DFT results

Crystal & Space group & Case & experimental value & Functional & Result \\
\hline
BaAs3 & C2/m & -0.8% biaxial strain in the (001) plane & BaAs3 (C2/m): a = 10.162 Å (quoted crystal data, on the paper's own axes) & DFT (r2SCAN) & lattice constant a 10.14 Å; lattice constant b 7.776 Å; lattice constant c 6.131 Å; density 5.409 g/cm³; mean distance to the nearest neighbour 2.653 Å; shortest distance from Ba to its first shell of neighbours 3.265 Å \\
Mg$_4$SnSiO$_8$ & F$\bar{4}$3m & - & - & DFT (r2SCAN) & lattice constant a 8.345 Å; density 4.252 g/cm³; mean distance to the nearest neighbour 1.867 Å \\
SrO$_2$ & C2/c & -2.25% biaxial strain in the (001) plane & unstrained SrO2 (tetragonal, I4/mmm): density = 4.7 g/cm³ & DFT (r2SCAN) & lattice constant a 7.091 Å; lattice constant b 3.736 Å; lattice constant c 7.550 Å; density 4.507 g/cm³; mean distance to the nearest neighbour 1.835 Å; shortest distance from O to its first shell of neighbours 1.497 Å \\
TiCu3S4 & P-43m & - & - & DFT (r2SCAN) & lattice constant a 5.445 Å; density 3.773 g/cm³; mean distance to the nearest neighbour 2.290 Å \\
AlBNP & P3m1 & at 5 GPa & - & DFT (r2SCAN) & lattice constant a 3.130 Å; lattice constant c 5.257 Å; density 3.083 g/cm³; mean distance to the nearest neighbour 1.759 Å; shortest distance from P to its first shell of neighbours 1.956 Å; longest distance from P to its first shell of neighbours 1.956 Å \\
LaLiSTe & R$\bar{3}$m & - & - & hybrid DFT (HSE06) & lattice constant a 4.702 Å; lattice constant c 34.62 Å; density 4.592 g/cm³; mean distance to the nearest neighbour 2.815 Å; shortest distance from Te to its first shell of neighbours 2.810 Å; longest distance from Te to its first shell of neighbours 2.843 Å \\
Cs$_2$RbAsF$_6$ & Fm$\bar{3}$m & - & - & hybrid DFT (HSE06) & lattice constant a 9.509 Å; density 4.173 g/cm³; mean distance to the nearest neighbour 2.384 Å; shortest distance from Cs to its first shell of neighbours 3.377 Å; longest distance from Cs to its first shell of neighbours 3.377 Å \\
TiNb$_3$C$_2$P$_2$ & P3m1 & - & - & DFT (r2SCAN) & lattice constant a 3.276 Å; lattice constant c 11.51 Å; density 6.406 g/cm³; mean distance to the nearest neighbour 2.295 Å \\
Ti$_2$NbSi$_2$ & P4/mbm & -3% uniaxial strain along [110] & - & DFT (r2SCAN) & lattice constant a 6.623 Å; lattice constant c 3.459 Å; density 5.363 g/cm³; mean distance to the nearest neighbour 2.483 Å; shortest distance from Nb to its first shell of neighbours 2.589 Å; longest distance from Nb to its first shell of neighbours 2.640 Å \\
LuWO$_4$ & P2/c & - & - & DFT (r2SCAN) & lattice constant a 5.048 Å; lattice constant b 5.502 Å; lattice constant c 5.143 Å; density 9.925 g/cm³; mean distance to the nearest neighbour 1.955 Å; β of the conventional cell 97.91 ° \\
ordered Sr$_{0.5}$Ca$_{0.5}$Ag & Fm$\bar{3}$m & - & - & DFT (r2SCAN) & lattice constant a 7.603 Å; density 5.191 g/cm³; mean distance to the nearest neighbour 3.292 Å \\
NbCoNiAl & F$\bar{4}$3m & - & - & DFT (r2SCAN) & lattice constant a 5.962 Å; density 7.443 g/cm³; mean distance to the nearest neighbour 2.582 Å; shortest distance from Al to its first shell of neighbours 2.582 Å; longest distance from Al to its first shell of neighbours 2.582 Å \\